Computed values

| Compound | Space group | System | lab value | Method | Remark | Result |
|---|---|---|---|---|---|---|
| orthorhombic PtSi | Pnma | - | a = 5.61, b = 3.6, c = 5.95 Å (powder, X-ray diffraction, on the paper's own axes), density = 12.394 g/cm³ (MnP type, X-ray density) | DFT (PBEsol) | - | cell length a 5.580 Å; unit-cell parameter b 3.604 Å; c-axis lattice parameter 5.925 Å; density ρ 12.44 g/cm^3; mean nearest-neighbour distance 2.423 Å; shortest interatomic distance 2.423 Å |
| (0001) beta-Ge3N4 surface | P63/m | 7.8 Å thick | - | hybrid DFT (HSE06) | - | valence band maximum below the vacuum level 6.75 eV |
| CdSnSi2O7 | C2 | - | - | DFT (PBEsol) | - | computed E_gap 2.74 eV |
| GeSb2Se2Te2 | R3m | neutral Te vacancy defect (Vac(Te)) (3-fold site), 28-atom supercell, referenced to the pure elements | - | DFT (LDA) | doubtful: it includes the strain energy of another functional's geometry | E_f 1.71 eV |
| TaMoS2Se2 | P-6m2 | As incorporated on the S sublattice (As(S)), on 1 of 8 sublattice sites | - | PBE+D3(BJ) | - | cell length a 3.298 Å; c-axis lattice parameter 12.23 Å; avg. dopant–NN distance (3 neighbors) 2.563 Å; ΔV_atom/V_atom -0.211 % |
| RhCo2 | - | film, in (001) orientation,, roughly 12 Å in thickness, corresponding to a {110} face of the cubic parent | - | DFT (PBEsol) | - | E_vac − EF 4.53 eV |
| Li2GaPTe | P4/mmm | (110) surface, 10.2 Å film | - | PET-OMAD-S (machine-learned potential) | - | surface energy per unit area 0.33 J/m^2 |
| BiBr3 | P-31m | two-dimensional crystal, 1-layer | - | PBE+D3(BJ) | - | electron affinity χ 4.20 eV |
| (010) Ga2AlAs3 surface | Imm2 | 12.1 Å thick | - | DFT (LDA) | - | computed minimum direct energy gap 1.216 eV |
| (100) orthorhombic ZnGeN2 surface | Pna21 | 8.2 Å thick | - | DFT (PBEsol) | - | mean nearest-neighbour distance 1.845 Å; film thickness (nucleus to nucleus) 6.627 Å; shortest interatomic distance 1.774 Å |
| (010) CuAl3 surface | C2/m | 5.6 Å thick | - | EAM (force field) | - | surface energy per unit area 1.26 J/m^2 |
| rutile HfO2 | - | F incorporated on the O sublattice (F(O)), 25% F substitution | - | DFT (r2SCAN) | - | cell length a 5.048 Å; c-axis lattice parameter 3.075 Å; avg. dopant–NN distance (3 neighbors) 2.286 Å; ΔV_atom/V_atom 5.014 % |
| 1T-HfSe2 | P-3m1 | two-dimensional crystal, 2-layer-thick film | - | r2SCAN+rVV10 | - | valence band maximum below the vacuum level 5.80 eV |
| GeSiO4 | C2221 | - | - | HSE06@PBE | - | computed E_gap 6.32 eV |
| WMoO6 | Pmn21 | two-dimensional crystal, 2-layer-thick film | - | HSE06@PBE | - | computed E_gap 2.81 eV |
| Na2HCl | C2/m | Se incorporated on the Cl sublattice (Se(Cl)), +0.5% equibiaxial strain in (10-10) ∥ cubic {211}, replacing 1 in every 9 | - | MACE-MPA-0 (machine-learned potential) | - | ΔE_sub 1.65 eV |
| orthorhombic ZnSb | Pbca | Te incorporated on the Sb sublattice (Te(Sb)), on 1 of 16 sublattice sites | - | DFT (LDA) | doubtful: it includes the strain energy of another functional's geometry | ΔE_sub 0.22 eV |
| (010) Ni2GeSi surface | Pmc21 | 11.5 Å thick | - | DFT (PBEsol) | doubtful: it includes the strain energy of another functional's geometry | surface energy per unit area 2.22 J/m^2 |
| Pd3Ru | P63/mmc | neutral Pd antisite on the Ru site (Pd(Ru)), 24-atom supercell, Ru-rich conditions | - | DFT (PBEsol) | - | E_f -1.27 eV |
| (001) ST12 Ge surface | - | H-terminated 10.7 Å slab | - | DFT (PBE) | - | valence band maximum below the vacuum level 5.09 eV |
| GeAsSe | - | two-dimensional crystal | - | DFT (r2SCAN) | - | computed widest band gap in the vicinity of the Fermi level 2.263 eV; computed HOMO-LUMO gap 2.263 eV |
| CoNiGeSi | Pmc21 | (010) surface, 5.8 Å film | - | DFT (LDA) | - | average DOS within approximately ±0.2 eV of the Fermi level 0.506 states/eV per atom |
| 3R-WS2 | R3m | - | volume = 17.74 Å³/atom (diffraction) | PBE+D3(BJ) | - | volume 17.4 Å^3/atom |
| InAlN2 | Pmc21 | (010) surface, 5.8 Å film | - | HSE06@PBE | - | valence band maximum below the vacuum level 6.06 eV |